Volume: theory against experiment

K2Mn2(SO4)3 (P212121). In the lab it is 13.47 Å³/atom (diffraction). Calculations give 13.51 Å³/atom with r2SCAN+U.

Dy4Si3S12 (P21/c). Experiment gives 22.53 Å³/atom (293 K, diffraction). Calculations give 22.93 Å³/atom with DFT (r2SCAN).

Ag2Nb4O11 (Cc). Measurements give 12.12 Å³/atom (diffraction). Calculations give 12.21 Å³/atom with hybrid DFT (HSE06) and 12.25 Å³/atom with DFT (r2SCAN).

Sr4As3 (Pbam). Measurements give 30.46 Å³/atom (diffraction). Calculations give 30.34 Å³/atom with r2SCAN+rVV10.

C6H14N4O6 (P21/c). Measurements give 9.14 Å³/atom (300 K, diffraction), 9.47 Å³/atom (300 K, diffraction) and 8.95 Å³/atom (200 K, diffraction). Calculations give 8.528 Å³/atom with rVV10, 8.603 Å³/atom with HSE06+D3 and 8.27 Å³/atom with r2SCAN+rVV10.

Y5Mo2O12 (C2/m). Experiment gives 13.10 Å³/atom (diffraction). Calculations give 13.18 Å³/atom with r2SCAN+U, 12.93 Å³/atom with DFT (PBEsol) and 13.16 Å³/atom with DFT (r2SCAN).

ZnAs2O4 (P21/c). Measurements give 14.33 Å³/atom (diffraction). Calculations give 14.1 Å³/atom with r2SCAN+rVV10, 14.62 Å³/atom with DFT (r2SCAN) and 14.21 Å³/atom with r2SCAN+D4.

C14H22N2NiO4S4 (P-1). Measurements give 10.13 Å³/atom (100 K, diffraction). Calculations give 9.8 Å³/atom with r2SCAN+rVV10.

HfRh3 (Pm-3m). In the lab it is 14.96 Å³/atom (diffraction). Calculations give 14.42 Å³/atom with DFT (LDA), 14.75 Å³/atom with DFT (PBEsol) and 14.87 Å³/atom with hybrid DFT (HSE06).

ScMn4Al8 (I4/mmm). Experiment gives 14.99 Å³/atom (diffraction). Calculations give 13.92 Å³/atom with DFT (PBEsol), 14.98 Å³/atom with DFT (r2SCAN) and 14.17 Å³/atom with DFT (PBE).

C7H9AuN4S2 (P-1). Experiment gives 12.39 Å³/atom (100 K, diffraction) and 12.32 Å³/atom (100 K, diffraction). Calculations give 11.85 Å³/atom with r2SCAN+rVV10.

KPb2Cl5 (P21/c). Measurements give 27.44 Å³/atom (diffraction). Calculations give 27.62 Å³/atom with rVV10, 36.29 Å³/atom with revPBE and 27.81 Å³/atom with DFT (r2SCAN).

SrAg2 (Imma). In the lab it is 25.57 Å³/atom (diffraction). Calculations give 25.52 Å³/atom with DFT (r2SCAN), 24.51 Å³/atom with DFT (PBEsol) and 24.94 Å³/atom with r2SCAN+rVV10.

Lu2FeB6 (Pbam). In the lab it is 9.86 Å³/atom (diffraction). Calculations give 9.66 Å³/atom with DFT (r2SCAN).

Cs2HgSn3S8 (P212121). In the lab it is 30.25 Å³/atom (293 K, diffraction). Calculations give 32.1 Å³/atom with DFT (r2SCAN), 34.06 Å³/atom with hybrid DFT (HSE06) and 27.75 Å³/atom with DFT (LDA).

Na2Eu(CO3)F3 (Pbca). In the lab it is 12.52 Å³/atom (diffraction). Calculations give 12.49 Å³/atom with DFT (r2SCAN).